Calculated properties

DFT-PBE run on L12 CrCo₃(111) finished: surface energy σ = 2.40 J/m2
DFT-r2SCAN run on LaIrInGe₂ (No. 129) finished: V/N = 21.5 Å³ per atom
DFT-r2SCAN run on NaTmS₂ (No. 166) (remark: 4f moments left out) finished: net magnetic moment μ = 0.00 μ_B/atom
DFT-r2SCAN run on B2 NiGa finished: V/N = 11.9 Å³ per atom; vs experiment: volume = 12.09 Å³/atom (diffraction)
r2SCAN+rVV10 run on HgAsO₃(101̄1) (No. 162) finished: semilocal ionization energy = 7.37 eV, electron affinity χ from a semilocal functional = 5.49 eV
VASP (PBEsol with hybrid band edges) run on B-doped Si with a doping level of 10^20.63 cm⁻³ and a growth temperature of 900 °C finished: log10 of the p-type carrier density in 1/cm³ = 20.62, log₁₀ of the concentration of compensating charges in cm⁻³ = 15.15, log10 concentration at the solubility limit (at./cm³) = 19.36, thermodynamic supersaturation = 0.641 eV
DFT-r2SCAN run on ThAgAu₂ (No. 194) finished: ρ = 13.69 g/cm³, E_compound − E_competing phases = 22 meV/atom, atomization energy per atom = 4.47 eV per atom, DOS at E_F = 0.70 per eV per atom
r2SCAN+U, scaled to measurement run on Ca2O(OH)2 (P-3m1) finished: r2SCAN+U-derived photon energy of Mn(II) emission = 1.76 eV
DFT-PBE run on BaAl2 (Fd-3m) finished: ρ = 4.13 g/cm³, E_compound − E_competing phases = 36 meV/atom, atomization energy per atom = 3.14 eV per atom, DOS at E_F = 0.59 per eV per atom
VASP (PBEsol, Makov-Payne) run on three-coordinated O vacancy next to La and Y dopants in HfO₂ (Δμ(O) = −4 eV) (remark: Fermi level 2 eV below the conduction edge) finished: defect formation energy (DFE) = 2.64 eV
Our DFT code (r2SCAN) run on 400 °C-grown GaSb + 32% AlSb alloy (anion share 0.65, Be dopant at 10^19.18 atoms/cm³) finished: log10 of the p-type carrier density in 1/cm³ = 19.18, log10 concentration at the solubility limit (at./cm³) = 19.91, thermodynamic supersaturation = -0.235 eV
DFT-r2SCAN run on La₄Ir₁₆B₁₆H (No. 81), spin-unpolarized finished: ρ = 13.37 g/cm³, atomization energy per atom = 6.83 eV per atom, DOS at E_F = 0.239 per eV per atom